DFT results

formula & space group & system & experiment & theory & remark & result \\
\hline
orthorhombic WVO$_{4}$ & Cmmm & uniaxial strain ε = -1.2% along [100] & - & WC & - & density of states N(E) averaged over approximately E$_{F}$ ± 0.2 eV 0.504 states/eV per atom; spin polarization around the Fermi energy 41.42 %; largest atomic spin magnetic moment 1.501 μB; strain energy 2.563 meV per atom; tension-positive uniaxial stress -6.228 GPa \\
NiAs-type NiBi & - & uniaxial strain ε = -2% along [0001] & - & DFT-PBEsol & - & density of states N(E) averaged over approximately E$_{F}$ ± 0.2 eV 0.629 states/eV per atom; mean Fermi speed 6.367 10⁵ m/s; strain energy 2.332 meV per atom; tension-positive uniaxial stress -2.142 GPa \\
orthorhombic Sc$_{2}$RuFeO$_{6}$ & Pmm2 & - & - & AM05 & doubtful & density of states N(E) averaged over approximately E$_{F}$ ± 0.2 eV 0.435 states/eV per atom; spin polarization around the Fermi energy -55.28 %; largest atomic spin magnetic moment 3.495 μB \\
beta-tin Ge & I4$_{1}$/amd & - & - & PBE+D3(BJ) & - & density of states N(E) averaged over approximately E$_{F}$ ± 0.2 eV 0.400 states/eV per atom; mean Fermi speed 13.36 10⁵ m/s \\
Ni & Im-3m & - & Ni (Fm-3m): ordered moment 0.62 μB (for Ni, neutron scattering) & DFT-PBE & - & density of states N(E) averaged over approximately E$_{F}$ ± 0.2 eV 1.642 states/eV per atom; mean Fermi speed 2.679 10⁵ m/s; spin polarization around the Fermi energy -68.80 %; largest atomic spin magnetic moment 0.577 μB \\
orthorhombic CuCdGa$_{4}$Bi$_{4}$ & C222 & external pressure of 4.5 GPa & - & DFT-PBEsol & - & density of states N(E) averaged over approximately E$_{F}$ ± 0.2 eV 0.418 states/eV per atom \\
NbWO5 & I4mm & - & - & DFT (r2SCAN) & - & density of states N(E) averaged over approximately E$_{F}$ ± 0.2 eV 0.276 states/eV per atom \\
hexagonal NbMoS$_{2}$Se$_{2}$ & P$\bar{6}$m2 & (0001) biaxial strain, ε = -1.5% & - & GFN1-xTB (tight binding) & - & density of states N(E) averaged over approximately E$_{F}$ ± 0.2 eV 0.857 states/eV per atom; strain energy 3.684 meV per atom; mean biaxial stress (tension positive) -2.388 GPa \\
tetragonal Mg$_{2}$SnCdO$_{4}$ & P4/mmm & - & - & DFT-PBEsol & - & density of states N(E) averaged over approximately E$_{F}$ ± 0.2 eV 0.106 states/eV per atom \\
orthorhombic W$_{3}$Pt & Cmmm & external pressure of 4.5 GPa & - & PBE+rVV10L & - & density of states N(E) averaged over approximately E$_{F}$ ± 0.2 eV 0.538 states/eV per atom; mean Fermi speed 5.637 10⁵ m/s \\
tetragonal ordered CoGe$_{0.5}$Si$_{0.5}$ & P4/mmm & keeping the Ru$_{2}$GeSi lattice & - & WC & - & density of states N(E) averaged over approximately E$_{F}$ ± 0.2 eV 0.685 states/eV per atom; mean Fermi speed 3.070 10⁵ m/s; spin polarization around the Fermi energy -44.62 %; largest atomic spin magnetic moment 0.710 μB \\
rhombohedral HfVCN & R3m & - & - & DFT-PBEsol & - & density of states N(E) averaged over approximately E$_{F}$ ± 0.2 eV 0.439 states/eV per atom; mean Fermi speed 4.099 10⁵ m/s \\
orthorhombic TiSi & Cmmm & (100) biaxial strain, ε = +3% & - & DFT-PBE & - & density of states N(E) averaged over approximately E$_{F}$ ± 0.2 eV 0.632 states/eV per atom; mean biaxial stress (tension positive) 5.218 GPa \\
rhombohedral ordered CuGaSe$_{1.5}$Te$_{0.5}$ & R3m & - & - & PBE+D3(BJ) & - & density of states N(E) averaged over approximately E$_{F}$ ± 0.2 eV 0.455 states/eV per atom \\
orthorhombic Ni$_{4}$As$_{3}$Bi & Pmm2 & uniaxial strain ε = -1.5% along [100] & - & DFT-PBE & - & density of states N(E) averaged over approximately E$_{F}$ ± 0.2 eV 0.614 states/eV per atom; strain energy 0.949 meV per atom; tension-positive uniaxial stress -1.282 GPa \\
rhombohedral TiMoCSi & R3m & [11$\bar{2}$0], [1$\bar{1}$00] shear strain component = +3.6% & - & DFT-PBEsol & - & density of states N(E) averaged over approximately E$_{F}$ ± 0.2 eV 0.773 states/eV per atom; mean Fermi speed 3.519 10⁵ m/s; strain energy 3.509 meV per atom; shearing stress 2.522 GPa \\